Computed values

- GaNi6La2Si in C2/m: DFT (r2SCAN) V/N 16.5 A^3/atom
- CaCu2Au4 in I4/mmm: DFT (r2SCAN) V/N 17.6 A^3/atom
- BiK2RbBr6 in R3: r²SCAN+rVV10 V/N 39.2 A^3/atom
- Ru2HfY in P4/mmm: DFT (r2SCAN) V/N 18.0 A^3/atom
- SrCa2LaPt in P4/mmm: DFT (r2SCAN) V/N 38.3 A^3/atom
- CaY2Ga9 in P4/mmm: DFT (r2SCAN) V/N 19.3 A^3/atom
- Fe5Mn5Si2C2 in Cmcm: DFT (r2SCAN) V/N 11.0 A^3/atom
- Sm10Au3As8O10 in I4/m: DFT (r2SCAN) V/N 19.4 A^3/atom
- Au2Na3KAs2 in Pm: DFT (r2SCAN) V/N 24.4 A^3/atom
- NiKIO6 in P312: DFT (r2SCAN) V/N 14.3 A^3/atom
- Ti4Rh2N in Fd-3m: DFT (r2SCAN) V/N 13.8 A^3/atom
- Nd3S2Br5 in Pnma: r²SCAN+rVV10 V/N 27.7 A^3/atom
- AlGaRb2Se4 in Fddd: r²SCAN+rVV10 V/N 31.0 A^3/atom
- CuPtAsSe2 in Cmc21: DFT (r2SCAN) V/N 19.5 A^3/atom
- Au3BaSi in R3m: DFT (r2SCAN) V/N 23.3 A^3/atom
- Al2CuNi9 in P4/mmm: DFT (r2SCAN) V/N 10.9 A^3/atom
- BiBO3 in P2/c: DFT (r2SCAN) V/N 13.0 A^3/atom; vs lab value: BiBO3 (P21/c): volume = 13.07 Å³/atom (diffraction)
- YPO4 in Cmcm: DFT (r2SCAN) V/N 12.1 A^3/atom; vs lab value: YPO4 (I41/amd): volume = 11.87 Å³/atom (diffraction)
- Pt3Ag2Au in P-3m1: DFT (r2SCAN) V/N 16.1 A^3/atom
- NbBaO2N in P4/mmm: DFT (r2SCAN) V/N 13.9 A^3/atom
- Ti8GeBi2 in C2/m: DFT (r2SCAN) V/N 18.1 A^3/atom
- PuTlK2F6 in P2_1/c: r²SCAN+U V/N 20.3 A^3/atom
- Fe3MnBi4O12 in P1: r²SCAN+U V/N 12.6 A^3/atom
- MnK4F6 in R-3c: r²SCAN+U V/N 17.0 A^3/atom